{"formula": "LiNbCl6", "sg": "R-3", "case": "Mo-for-Nb substitution (Mo_{Nb})", "xc": "r²SCAN+rVV10 with HSE06 band edges", "remark": "The perfect crystal gains by a distortion that a defect or a carrier set off in another calculation, so it is probably unstable at 0 K, and these numbers are for the undistorted form", "spectral width of the emission at T = 300 K (h⁺ capture, initial q = 0) [eV]": 0.41}
{"formula": "V2O5", "sg": "P2_1/c", "xc": "r²SCAN+rVV10", "formation energy [eV atom⁻¹]": -2.47, "observed": "V2O5 (Pmmn): formation enthalpy = -1551.3 kJ/mol (298 K)"}
{"formula": "KSrF3", "sg": "Pmmn", "xc": "DFT-r2SCAN", "first-neighbor distance r(Sr–F) [angstrom]": 2.35, "first-neighbor distance r(K–F) [angstrom]": 2.52}
{"formula": "Cs3SbO3(110) surface", "sg": "P2_13", "case": "O-terminated, with CsO2 beneath", "xc": "r²SCAN+rVV10", "occupied surface-state energy relative to the VBM [eV]": 0.42, "depth of empty surface states below the conduction band minimum [eV]": 0.31, "isotropic surface stress f (tensile positive) [N/m]": 0.2}
{"formula": "Zr3N4", "sg": "Pnma", "case": "N migration by the vacancy mechanism, charge: -3, path: the easiest that leads in all three directions", "xc": "r²SCAN on a learned potential's paths", "activation energy for migration in all three dimensions [eV]": 1.87}
{"formula": "C5H10Ag2N4S2", "sg": "P2/c", "xc": "r²SCAN+rVV10", "atomic volume [Å^3/atom]": 11.3, "observed": "volume = 11.71 Å³/atom (293 K, diffraction)"}
{"formula": "C", "case": "Ga migration by the vacancy mechanism, diamond-cubic, on C's site, paired with a vacancy of C, charge -2, unpaired electrons: 1", "xc": "DFT-r2SCAN", "remark": "r2SCAN's barrier changed by -0.39 eV from the smaller supercell to the larger, so it may not be converged in the cell's size; this method missed its lab check", "energy barrier for migration in three dimensions [eV]": 8.17}
{"formula": "zinc-blende CdTe", "sg": "F-43m", "case": "Cl_{i} diffusion, charge state -1", "xc": "DFT-HSE06", "3D migration energy barrier E_m [eV]": 0.81}
{"formula": "bixbyite In2O3", "case": "Cu interstitial (Cu_{i})", "xc": "DFT-HSE06", "transition level ε(2+/1+) measured from the VBM [eV]": 1.46, "transition level ε(2+/1+) measured down from the CBM [eV]": 1.13, "transition level ε(1+/0) measured from the VBM [eV]": 2.57, "transition level ε(1+/0) measured down from the CBM [eV]": 0.03}
{"formula": "corundum-type Mg4Ta2O9", "case": "Li-for-Mg substitution (Li_{Mg}), crystallographic site 4d, x/a = 1/3, y/b = 2/3, z/c = 0.31", "xc": "DD-RSH-CAM", "transition level ε(2+/1+) measured from the VBM [eV]": 1.36, "transition level ε(2+/1+) measured down from the CBM [eV]": 6.51, "transition level ε(1+/0) measured from the VBM [eV]": 1.88, "transition level ε(1+/0) measured down from the CBM [eV]": 5.99, "transition level ε(0/1-) measured from the VBM [eV]": 2.19, "transition level ε(0/1-) measured down from the CBM [eV]": 5.68}
{"formula": "BaTa2V2O11", "sg": "R-3m", "case": "O vacancy defect (Va_{O}), on the 9d position, fractional coordinates 0.5, 0, 0.5", "xc": "r²SCAN with HSE06 band edges", "remark": "further charges may be stable; By its imaginary polar vibration the perfect crystal would distort at 0 K, and these numbers are for the undistorted form", "ZPL energy for hole capture by the +1 charge state [eV]": 3.23, "relaxation energy for hole capture in charge state +1 [eV]": 1.21, "⟨ħω⟩ (h⁺ capture, initial q = +1) [meV]": 90, "lower bound on the HR factor for hole capture at charge +1": 13.5, "classical activation energy for non-radiative capture of a hole by the defect with charge +1 [eV]": 0.84, "free-to-bound emission peak (radiative hole capture, initial q = +1) [eV]": 2.02}
{"formula": "SiC", "case": "S migration by the vacancy mechanism, 3C, on Si's site, paired with a vacancy of Si, charge +1, unpaired electrons: 1", "xc": "DFT-HSE06", "remark": "this method missed its lab check", "energy barrier for migration in three dimensions [eV]": 6.21}
{"formula": "fergusonite YTaO4", "sg": "C2/c", "case": "Ta-on-Y antisite (Ta_{Y})", "xc": "r²SCAN with HSE06 band edges", "ZPL energy for hole capture by the +1 charge state [eV]": 3.98, "relaxation energy for hole capture in charge state +1 [eV]": 0.94, "⟨ħω⟩ (h⁺ capture, initial q = +1) [meV]": 73, "lower bound on the HR factor for hole capture at charge +1": 12.9, "classical activation energy for non-radiative capture of a hole by the defect with charge +1 [eV]": 2.46, "free-to-bound emission peak (radiative hole capture, initial q = +1) [eV]": 3.04}
{"formula": "Sr4Se3S", "sg": "R-3m", "case": "S vacancy", "xc": "r²SCAN+rVV10 with HSE06 band edges", "remark": "further charges may be stable", "transition level ε(2+/1+) measured from the VBM [eV]": 1.24, "transition level ε(2+/1+) measured down from the CBM [eV]": 1.85, "transition level ε(1+/0) measured from the VBM [eV]": 2.50, "transition level ε(1+/0) measured down from the CBM [eV]": 0.59}
{"formula": "Zr2Pt2GaSb", "sg": "I-42d", "case": "Ga vacancy", "xc": "DFT-HSE06", "transition level ε(2-/3-) measured from the VBM [eV]": 1.07, "transition level ε(2-/3-) measured down from the CBM [eV]": 0.33}
{"formula": "SrCa3Te4", "sg": "Cmmm", "case": "Te interstitial (Te_{i}), under the most favorable growth conditions for the defect", "xc": "r²SCAN+rVV10 with HSE06 band edges", "formation energy in the +2 charge state with the Fermi level at the valence band maximum [eV]": 1.93, "formation energy in the +1 charge state with the Fermi level at the valence band maximum [eV]": 1.86, "formation energy in the 0 charge state with the Fermi level at the valence band maximum [eV]": 2.09, "formation energy in the -1 charge state with the Fermi level at the valence band maximum [eV]": 4.57, "formation energy in the -2 charge state with the Fermi level at the valence band maximum [eV]": 7.04}
{"formula": "Ba3NiRu2O9", "sg": "P63/mmc", "xc": "r²SCAN+U", "magnetic moment per atom [μB per atom]": 0.00}
{"formula": "ScTiSbO6", "sg": "P-31c", "case": "Zr-for-Sc substitution (Zr_{Sc})", "xc": "r²SCAN with HSE06 band edges", "number of unpaired electrons (q = +1)": 0.00, "number of unpaired electrons (q = 0)": 1, "number of unpaired electrons (q = -1)": 0.00}
{"formula": "YF3", "case": "F migration by the vacancy mechanism, orthorhombic, charge +1", "xc": "CCSD(T) embedded in RPA+", "remark": "not checked against measurements", "migration energy for a next-nearest-neighbour jump of 2.56 Å [eV]": 0.16}
{"formula": "rhombohedral B4C", "sg": "R-3m", "case": "Si-for-C substitution (Si_{C}), Wyck. 3a, frac. coords. 0 0 0, most defect-favoring growth limit", "xc": "r²SCAN with HSE06 band edges", "remark": "further charges may be stable", "midgap formation energy [eV]": 0.56}
{"formula": "zinc-blende GaAs", "case": "Cu-for-Ga substitution paired with a Ga-on-As antisite (Cu_{Ga}–Ga_{As})", "xc": "DFT-HSE06", "remark": "Cu_Ga–Ga_As(+2) can rearrange into a lower defect; Cu_Ga–Ga_As can rearrange into a lower defect", "transition level ε(2+/0) measured from the VBM [eV]": 0.45, "transition level ε(2+/0) measured down from the CBM [eV]": 0.90}
{"formula": "Ca6Pd2Bi", "sg": "Immm", "case": "Vac_{Ca} migration, path: the easiest", "xc": "r²SCAN on a learned potential's paths", "migration barrier [eV]": 0.68}
{"formula": "AgZnInSe3", "sg": "Cm", "case": "Sm on Ag's site, in the growth that favours it most", "xc": "r²SCAN+rVV10 with HSE06 band edges", "remark": "further charges may be stable", "formation energy in the +2 charge state with the Fermi level at the valence band maximum [eV]": 1.18, "formation energy in the +1 charge state with the Fermi level at the valence band maximum [eV]": 2.07, "formation energy in the 0 charge state with the Fermi level at the valence band maximum [eV]": 3.01}
{"formula": "CaP", "sg": "P-62m", "case": "O on P's site, site 4h at 1/3 2/3 0.2, in the growth that favours it most", "xc": "r²SCAN with HSE06 band edges", "formation energy in the +1 charge state with the Fermi level at the valence band maximum [eV]": 2.28, "formation energy in the 0 charge state with the Fermi level at the valence band maximum [eV]": 2.22, "formation energy in the -1 charge state with the Fermi level at the valence band maximum [eV]": 2.28}